1. AuCdRbS2 (space group Pcca): HSE06 theoretical E_g (direct) 3.35 eV, theoretical band gap with SOC 2.92 eV [experiment: AuCdRbS2 (orthorhombic): band gap = 2.81 eV]
2. Sn2Sb2Te5 (space group P-3m1): HSE06 theoretical E_g (direct) 0.44 eV, theoretical band gap with SOC 0.12 eV
3. cubic perovskite F3KZn: HSE06 theoretical E_g (direct) 8.20 eV
4. ordered Ba1.75Sr1.25MoN4 (space group P21): HSE06 theoretical E_g (direct) 3.09 eV, theoretical band gap with SOC 3.07 eV, density 5.23 g/cm³, energy above the lowest-energy combination of other phases -5 meV per atom
5. GaInSe3 (space group P61): HSE06 theoretical E_g (direct) 2.32 eV
6. CuKSe (space group P63/mmc): HSE06 theoretical E_g (direct) 1.35 eV, theoretical band gap with SOC 1.30 eV
7. La2O2(O2) (space group C2/m): HSE06 theoretical E_g (direct) 5.39 eV, density 6.14 g/cm³, energy above the lowest-energy combination of other phases -44 meV per atom
8. ordered Mg0.5Hg0.25Cd0.25Se (space group I-42m): HSE06 theoretical E_g (direct) 1.98 eV
9. Cu2MoO5 (space group C2/m): HSE06 theoretical E_g (direct) 3.26 eV, theoretical band gap with SOC 3.18 eV, density 4.57 g/cm³, energy above the lowest-energy combination of other phases 24 meV per atom
10. Sc3MoN4 (space group C2/m): HSE06 theoretical E_g (direct) 0.84 eV
11. chalcopyrite MgP2Si: HSE06 theoretical E_g (direct) 1.99 eV, density 2.28 g/cm³, energy above the lowest-energy combination of other phases -68 meV per atom [experiment: band gap = 2.34 eV (chalcopyrite, UV-vis-NIR transmittance), density = 2.29 g/cm³ (chalcopyrite, from lattice constants)]
12. ScI3 (space group P63/mmc): HSE06 theoretical E_g (direct) 2.32 eV, theoretical band gap with SOC 2.21 eV
13. V2SiO4 (space group Pnma): HSE06 theoretical E_g (direct) 3.13 eV
14. Be2GeSiP4 (space group I-4): HSE06 theoretical E_g (direct) 1.93 eV, theoretical band gap with SOC 1.55 eV
15. Bi3NbO7 (space group C2221): HSE06 theoretical E_g (direct) 3.14 eV, theoretical band gap with SOC 2.82 eV
16. AsInS (space group P21/m): HSE06 theoretical E_g (direct) 1.47 eV
17. FeGeLiO4 (space group Imma): HSE06 theoretical E_g (direct) 3.50 eV, density 4.67 g/cm³, energy above the lowest-energy combination of other phases 23 meV per atom
18. Cu2O2Pb (space group C2/c): HSE06 theoretical E_g (direct) 1.72 eV, theoretical band gap with SOC 1.47 eV [experiment: band gap = 1.7 eV (powder, optical measurement)]
19. GaInMg3O6 (space group R3m): HSE06 theoretical E_g (direct) 3.89 eV, theoretical band gap with SOC 3.79 eV
20. Gd2Hf2O7 (space group Fd-3m): HSE06 theoretical E_g (direct) 5.04 eV
21. Ca3InN3 (space group P63/m): HSE06 theoretical E_g (direct) 1.80 eV
22. Bi2O5Ti (space group Cmc21): HSE06 theoretical E_g (direct) 3.89 eV
23. K6O7Ti2 (space group P21/c): HSE06 theoretical E_g (direct) 5.04 eV
24. PbFCl-type FIPb: HSE06 theoretical E_g (direct) 2.63 eV
25. double perovskite Ba2ScNbO6 (space group Fm-3m): HSE06 theoretical E_g (direct) 4.25 eV
26. Lu2O4 (space group C2/m): HSE06 theoretical E_g (direct) 5.96 eV
27. S3Zr (space group P21/m): r2SCAN+rVV10 theoretical E_g (direct) 1.54 eV [experiment: smallest direct gap = 2.57 eV (ZrSe3 type, single crystal, E perpendicular to b, optical absorption)]
28. BiTe2Tl (space group R-3m): HSE06 theoretical E_g (direct) 0.67 eV
29. Mg3BN3 (space group P63/mmc): HSE06 theoretical E_g (direct) 2.53 eV
30. ordered Cd0.25Zn0.75S (space group I-42m): HSE06 theoretical E_g (direct) 2.99 eV, theoretical band gap with SOC 2.97 eV [experiment: Cd0.25Zn0.75S (alloy, P63mc): band gap = 3.2 eV (film, optical absorption)]
31. Cu4K2S3 (space group C2/m): HSE06 theoretical E_g (direct) 1.12 eV
32. AgAlSTe (space group Cc): HSE06 theoretical E_g (direct) 2.41 eV, theoretical band gap with SOC 2.34 eV, density 4.75 g/cm³, energy above the lowest-energy combination of other phases 41 meV per atom